GaAl2Sb3 in Imm2, -2% uniaxial strain along [010] | MACE-MPA-0 (machine-learned potential) | atomic volume: 29.6 Å³ per atom
SnSi4C5 in Cm | optB88-vdW | CBM effective mass: 0.29 mₑ
wurtzite AlAs in P63mc | PET-MAD-S 1.6+D3(BJ) (machine-learned potential) | B0: 71 GPa [measured: AlAs (zincblende, F-43m): bulk modulus 77 GPa]
orthorhombic NaBiSTe in Pmm2 | PET-OMAD-S (machine-learned potential) (remark: without LO-TO splitting) | ω_max(Γ): 280 cm^-1
rhombohedral Sn3Si4C3Ge4 in R3m | rVV10 | DOS near EF (about ±0.4 eV): 0.284 states/eV per atom
IrCoAl2 in Fm-3m, +1% uniaxial strain along [111] | PBEsol | atomic volume: 12.6 Å³ per atom
orthorhombic InAl2Sb2As in Imm2 | PBE | CBM effective mass: 0.07 mₑ
defect chalcopyrite HgAl2Se4, +3% biaxial strain in (110), no Poisson relaxation | HSE06@PBE | computed Eg: 2.20 eV
monoclinic Cu3V2FeO6 in C2/m | PBE+U | formation enthalpy: -1.68 eV per atom
monoclinic PbSnS2 in Cm, -1.5% isotropic strain within the (010) plane | PET-MAD-S 1.6 (machine-learned potential) | atomic volume: 25.4 Å³ per atom
rhombohedral RhCo4 in R-3m | PET-OMat-S (machine-learned potential) | atomic volume: 11.7 Å³ per atom
linzhiite (iron disilicide), +1.5% uniaxial deformation along [100], cell otherwise fixed | PBE (remark: doubtful: differences from other cells or methods may come from unequal k-meshes, smearings or other settings) | lowest q = 0 optical phonon frequency ν_opt (minus sign if imaginary): 217.2 cm^-1
hexagonal Sr3ReH7 in P6_3/mmc | GLLB-SC | directionally averaged hole effective mass (harmonic mean): 2.626 mₑ
rhombohedral Al3Ni2 in R-3m | SevenNet-l3i5 (machine-learned potential) | formation enthalpy: -0.15 eV per atom [measured: Al3Ni2 (hexagonal, P-3m1): formation enthalpy -282.4 kJ/mol (298 K)]
orthorhombic Ga2Al2P3As in Amm2, sheared by +3.6% between the [001] and [010] axes | SCAN (remark: doubtful: the result may have an error that comes from the set-up or the analysis) | CBM effective mass: 0.31 mₑ
simple cubic tin | PBE | atomic volume: 29.4 Å³ per atom [measured: Sn (I41/amd): volume 27.06 Å³/atom (298 K, diffraction)]
Hf2ZrS6, 2D sheet | WC | ionization potential: 6.34 eV
monoclinic MoFeAl6 in C2/m, +2.4% isotropic strain within the (100) plane | PBEsol | computed Eg: 0.00 eV
BiSbO4 in Cmmm | PET-OMat-S (machine-learned potential) | lowest q = 0 optical phonon frequency ν_opt (minus sign if imaginary): 90.13 cm^-1
orthorhombic Cu2CoSnSe4 (copper cobalt tin selenide) in Fmm2, 1.5 GPa | HSEsol | highest spin magnetic moment among all atomic sites: 2.364 Bohr magnetons
Cu2Co3Ni3 in P4mm | SCAN | DOS near EF (about ±0.2 eV): 0.668 states/eV per atom | spin polarization P close to the Fermi level: -52.42 % | highest spin magnetic moment among all atomic sites: 1.959 Bohr magnetons
tetragonal SnSi9 in I-4m2 | PET-MAD-S 1.6 (machine-learned potential) (remark: without LO-TO splitting) | ω_max(Γ): 498 cm^-1
KAuS in Cmcm, -1.6% uniaxial strain along [001] | PBEsol0 | computed Eg: 3.29 eV
triclinic HfGeSi2N4O2 in P1 | PBE | directionally averaged hole effective mass (harmonic mean): 2.706 mₑ